First-principles data

Formula, Symmetry, Functional, Average volume per atom [Å³/atom], experiment
orthorhombic Lu7Te, "Cmcm, #63", DFT-r2SCAN, 28, volume = 28.38 Å³/atom (diffraction)
CaCoP, C2/m, DFT-r2SCAN, 18, -
Pb2MnPuO6, C2/m, r2SCAN+U, 14, -
monoclinic YMgAu4, "C2/m, #12", DFT-r2SCAN, 19, -
orthorhombic CsUTeO6, "Imma, #74", DFT-r2SCAN, 17, -
monoclinic Cs2Hg2PdCl8, "C2/m, #12", r2SCAN+rVV10, 29, -
orthorhombic K5CrCl8, "Cmmm, #65", r2SCAN+U+rVV10, 33, -
cubic CaMgSi (calcium magnesium silicide), "F-43m, #216", DFT-r2SCAN, 25, "CaMgSi (Pnma): volume = 22.93 Å³/atom (296 K, diffraction)"